First-principles data

Calculations on BAl3As4 (Amm2) (Imm2 order) with PBEsol yield a theoretical density of 3.962 g/cm^3, an average nearest-neighbor distance ⟨dNN⟩ of 2.276 Å, an a-axis length of 3.842 Å, a lattice constant b of 7.747 Å and a unit-cell edge length c of 11.02 Å.

With GW (G0W0@PBE), we obtain for cubic perovskite O₃SrTi (biaxial ε∥ = -3%, (001) plane) a calculated band gap Eg of 3.23 eV. Experiment gives unstrained O3SrTi (Pm-3m) a band gap of 3.2 eV (bulk).

With r2SCAN, we obtain for ordered Sc₀.₆In₀.₂Al₀.₂N (Cm, No. 8) (with the lattice vectors of Sc₃GaAlN₅) (remark: without LO-TO splitting) a maximum zone-center phonon frequency (no LO-TO splitting) of 706 cm⁻¹.

Calculations on the Fe-Ni compound FeNi (P4/mmm, No. 123) (with the lattice vectors of FePt) with PBE+rVV10L yield a magnetic moment of 1.76 μ_B/atom. Experimentally, unstrained FeNi (alloy, Fm-3m) has a saturation moment per atom of 1.64 μB (magnetic induction).

With PBE, we obtain for ordered In₀.₅Ga₀.₅P₀.₂₅Sb₀.₂₅As₀.₅ (C2, No. 5) (at a pressure of 2 GPa) a longest center-to-vertex distance in the Sb coordination polyhedron of 2.792 Å and a volumetric change of -3.522 %.

With PBE, we obtain for CHf₃N₅Zr₃ (Cm, No. 8) (uniaxially strained by +3% along [100]) a longest center-to-vertex distance in the N coordination polyhedron of 2.386 Å and an avg. transverse strain εT of -0.712 %.

Calculations on PtSSe (P1, No. 1) with LDA (remark: doubtful: it includes the strain energy of another functional's geometry) yield an E_f of -0.47 eV per atom.

With r2SCAN, we obtain for ordered Cs₀.₅K₀.₅ (Pm3̄m, No. 221) (biaxial ε∥ = -1%, (001) plane) a DOS near EF (about ±0.2 eV) of 0.936 states/eV per atom, an average Fermi velocity of 4.825 10⁵ m/s, an elastic strain energy of -0.117 meV/atom and a mean in-plane stress (negative in compression) of 0.003 GPa.

Calculations on CO₂Ti₂ (I4̄m2, No. 119) ([100] axis strained by +3%, remaining dimensions unchanged) with PET-MAD-S 1.6 (machine-learned potential) yield a lowest q = 0 optical phonon frequency ν_opt (minus sign if imaginary) of 163.4 cm⁻¹.

Calculations on MoZrN₂ (molybdenum zirconium nitride) (P6̄m2, No. 187) with PET-OMAD-S (machine-learned potential) yield an isotropic shear modulus μ (Hill approximation) of 118.5 GPa, a Young's modulus (Voigt–Reuss–Hill average) of 311.0 GPa, a C11 of 419.5 GPa, a C12 of 195.5 GPa, a C13 of 208.3 GPa and a C33 of 428.9 GPa.

Calculations on ordered Nb₀.₅Ta₀.₅VSi₂ (Pmmm, No. 47) with PBEsol yield a volume of 14.1 Å³/atom.

Calculations on δ′-NTi₂ (biaxial ε∥ = -3%, (001) plane) with r2SCAN yield a DOS at EF of 0.355 states/eV per atom, an elastic strain energy of 37.94 meV/atom and a mean in-plane stress (negative in compression) of -17.26 GPa.

Calculations on CSi₄Sn₃ (Pm, No. 6) (at a pressure of 0.5 GPa) with r2SCAN+rVV10 yield a volume of 21.7 Å³/atom.

Calculations on cubic CsPbBr3 (Pm-3m) (+2% uniaxial strain along [110], other dimensions held) with CHGNet 0.3.0 (machine-learned potential) (remark: without LO-TO splitting) yield a maximum zone-center phonon frequency (no LO-TO splitting) of 93 cm⁻¹.

With PBEsol, we obtain for fergusonite NbO₄Y (uniaxially strained by +2.25% along [001]) an a-axis length of 7.099 Å, a lattice constant b of 10.85 Å, a unit-cell edge length c of 5.171 Å, a theoretical density of 5.579 g/cm^3, an average nearest-neighbor distance ⟨dNN⟩ of 1.952 Å and a minimum first-shell coordination distance d_min of Y of 2.311 Å. In experiments on NbO4Y (C2/c), a = 7.645, b = 10.999, c = 5.317 Å (structure refinement by Weitzel & Schröcke, on the paper's own axes). In experiments on unstrained NbO4Y (C2/c), the density is 5.52 g/cm³.

Calculations on S₃Se₃Sn₂Ti (P3m1, No. 156) with rev-vdW-DF2 yield an E_f of -0.68 eV per atom.

Calculations on ordered CsPbCl₁.₅I₁.₅ (Pmm2, No. 25) with r2SCAN (remark: doubtful: it includes the strain energy of another functional's geometry) yield an E_f of -1.50 eV per atom.

With PBEsol, we obtain for cubic KCdF3 (Pm-3m) (at 6 GPa) a calculated Eg (direct) of 5.287 eV.

Calculations on a sheet of MnBi2S4 (+0.5% biaxial strain in its plane) with AM05 yield an E_vac − E_CBM of 4.53 eV.

With MACE-MPA-0 (machine-learned potential), we obtain for the Al-In-Mn-Ni compound AlInMnNi (P4/mmm, No. 123) (biaxial ε∥ = +2%, (001) plane) an elastic strain energy of 3.347 meV/atom and a mean in-plane stress (negative in compression) of 1.829 GPa.

Calculations on CdZnSeTe (P3m1) (+2.25% biaxial strain in the (11-20) plane, other dimensions held) with Stillinger-Weber (force field) yield an elastic strain energy of 11.01 meV/atom and a mean in-plane stress (negative in compression) of 2.707 GPa.

Calculations on LiPbI₃ (lithium lead iodide) (Pm3̄m, No. 221) with PBEsol yield an effective mass of electrons of 0.17 m_0.

Calculations on Ca₂CuFeO₄ (calcium copper iron oxide) (P4/mmm, No. 123) with PBE+rVV10L yield an E_f of -1.96 eV per atom.

Calculations on MgScGaO₄ (magnesium scandium gallium oxide) (R3m, No. 160) with HSE06 yield a calculated Eg (direct) of 4.993 eV.

With optB86b-vdW, we obtain for BrClF₂Pb₂ (P4mm, No. 99) (uniaxially strained by +1.5% along [100]) a harmonic average of the effective mass of holes over crystal directions of 1.263 m_0.

Calculations on Ti₈C₅ (titanium carbide) (R3̄m, No. 166) (biaxial ε∥ = -2.25%, (0001) plane) with PBE yield a DOS near EF (about ±0.4 eV) of 0.509 states/eV per atom, an elastic strain energy of 17.06 meV/atom and a mean in-plane stress (negative in compression) of -9.997 GPa.

With PBE+U, we obtain for TlPbCrF₆ (thallium lead chromium fluoride) (P3̄1c, No. 163) a magnetic moment of 0.33 μ_B/atom.

Calculations on CsBiO₂ (cesium bismuth oxide) (C2/c, No. 15) with PBE yield a volume of 26.3 Å³/atom.

Calculations on NaCl-type ClCs with PET-OMat-S (machine-learned potential) yield a volume of 44.4 Å³/atom. Experimentally, ClCs (Fm-3m) has a volume of 43.24 Å³/atom (diffraction).

Calculations on ordered Cd₀.₂₅Zn₀.₇₅O (P1, No. 1) (P1 site ordering, fraction of unlike pairs = 42%) with WC yield a relative energy E_rel (reference: Cm ordering) of -0.005 meV/atom.

Calculations on HfZrSnS₆ (hafnium zirconium tin sulfide) (P3m1, No. 156) (biaxial ε∥ = +1%, (0001) plane) with LDA yield a calculated band gap Eg of 0.62 eV.

With r2SCAN, we obtain for zincblende BeO (remark: doubtful: it includes the strain energy of another functional's geometry) an E_f of -2.92 eV per atom. As measured, BeO (bromellite, P63mc) has a formation enthalpy of -3.159 eV/atom.